First-principles data

When SnIn₃Au₂Pd (P1̄) is calculated with PET-OMAD-S (machine-learned potential), the cell volume per atom is 22 Å³ per atom.

We ran PET-MAD-S 1.6 (machine-learned potential) on Cu8Li5Zn (C2/m) and found that its E_form is 0.0 eV atom⁻¹.

In the lab, AuYbSb (P63mc) shows a volume of 22.87 Å³/atom (diffraction). When AuYbSb (P6₃mc) is calculated with r²SCAN, the cell volume per atom is 24 Å³ per atom.

We ran PBEsol on neutral antisite germanium on the silicon sublattice (site 6 of 6) in ordered Sn₀.₁₈₇₅Ge₀.₄₃₇₅Si₀.₃₇₅ (Cm) (periodic cell with 48 atoms) and found that its theoretical E_LUMO − E_HOMO is 0.000 eV.

When ordered SiS₁.₅Se₀.₅ (Cm) is calculated with HSE06+D3, the lattice parameter a is 11.65 Å, the lattice parameter b is 5.605 Å and the c-axis lattice parameter is 5.656 Å.

We ran PBEsol on Sc2Zr2Ag (I4/mmm) and found that its incompressibility is 85 GPa.

We ran LDA on In₆P₄SbAs (C222) (remark: doubtful: it includes the strain energy of another functional's geometry) and found that its E_form is -0.2 eV atom⁻¹.

When a neutral selenium vacancy (site 1 of 4) in Pt₂TaS₂Se₄ (P3m1) (36-atom supercell, referenced to the pure elements) is calculated with rVV10, the E_form is 1.6 eV.

When a neutral Sn vacancy in ZrRuFeSn (F-43m) (32-atom cell, from the pure elements) is calculated with LDA (remark: doubtful: it includes the strain energy of another functional's geometry), the E_form is 5.9 eV.

We ran r2SCAN+D3(BJ)-ATM on Cu₃ScY₂ (P4/mmm) and found that its density of electronic states g(E) within roughly 0.2 eV on either side of the Fermi level is 0.582 states/eV per atom.

We ran MACE-MPA-0+D3(BJ) (machine-learned potential) on tellurium replacing sulfur (next to 1 As and 3 Bi) in Bi₃AsS₆ (Cmc2₁) (1 out of 24) and found that its substitutional energy is 0.6 eV.

When Ge6TeSe2S3 (P1) is calculated with PBEsol, the density is 5.255 g/cm3, the average nearest-neighbor distance ⟨d_NN⟩ is 2.563 Å, the lattice parameter a is 6.731 Å, the lattice parameter b is 6.774 Å, the c-axis lattice parameter is 6.794 Å and the mean separation ⟨d⟩ between selenium and its 6 closest neighbors is 2.803 Å.

We ran HSE06 on PtTl₂Cl₄Br₂ (I4/mmm) and found that its theoretical band gap E_g is 2.5 eV.

We ran HSE06 on GaTi₃N (P4/mbm) and found that its theoretical band gap E_g is 0.0 eV.

We ran PBEsol on the (11-20) surface of Co2PtNiCu4 (P3m1) (6.4 Å film) and found that its specific surface energy is 2.1 J/m^2.

We ran BEEF-vdW on neutral antisite tantalum on the tellurium sublattice (site 2 of 3) in W₃TaS₅Te₃ (Pm) (24-atom supercell, referenced to the pure elements) (remark: doubtful: it includes the strain energy of another functional's geometry) and found that its E_form is 2.7 eV.

When CaGe₂As₂ (R3̄m) is calculated with r2SCAN+rVV10, the lattice parameter a is 3.935 Å, the c-axis lattice parameter is 24.80 Å, the density is 5.020 g/cm3, the average nearest-neighbor distance ⟨d_NN⟩ is 2.664 Å and the average layer spacing d_avg is 8.268 Å.

We ran LAK on the (1 1 0) SnAgSb surface (F4̄3m) (11.9-Å-thick slab) (remark: doubtful) and found that its WF is 4.3 eV.

When Au₃Ba₄ (P1̄) is calculated with PBEsol (remark: doubtful: it relaxed to a cell whose proportions differ from the given one's by over 8%), the cell volume per atom is 40 Å³ per atom.

When the (112̄0) HgMnTe₂ surface (R3̄m) (3.8-Å-thick slab) is calculated with r²SCAN, the maximum local spin moment is 4.370 μ_B.

We ran HSE06 on Co2Si3 (P-3m1) and found that its theoretical band gap E_g is 0.0 eV.

When ordered BaTa₂.₅Nb₁.₅O₆ (Fmmm) is calculated with SevenNet-l3i5 (machine-learned potential), the G_VRH is 78.24 GPa, the Young's modulus E in the Hill approximation is 203.6 GPa, the largest normal-mode wavenumber at the simulation cell's Brillouin-zone center is 623.1 cm^-1, the mixing energy relative to BaNb₄O₆ and BaTa₄O₆ in the P4/mmm structure is -19.04 meV/atom, the Poisson's ratio ν_H in the Hill approximation is 0.301 and the speed of sound (longitudinal, polycrystalline) is 5.460 km s⁻¹.

We ran r²SCAN on the (110) surface of B2 ZrCo (Pm-3m) (11.1 Å film) (remark: not the ground state) and found that its specific surface energy is 2.0 J/m^2.

We ran HSEsol on ordered Al₁.₅In₀.₅O₃ (C2/m) and found that its hole effective mass m_h* harmonically averaged over directions is 2.442 m_e.